Zn<sub>4</sub>SSe<sub>2</sub>Te [Pmm2] was studied in PW91, where its computed E<sub>g</sub> equals 0.96 eV.
Ge<sub>7</sub>C [P3m1] was studied in TPSS, where its computed E<sub>g</sub> equals 0.00 eV.
Within PW91, cubic perovskite BaZrO<sub>3</sub> is found to have a computed E<sub>g</sub> of 3.18 eV. In experiments on it, the band gap is 4.74 eV (cubic perovskite, UV-visible transmittance).
Within HSE06, an isolated sheet of Sc<sub>2</sub>SeTe<sub>2</sub> (uniaxially strained in-plane by +2.4%, normal to a shortest lattice vector) is found to have a computed E<sub>g</sub> of 1.32 eV.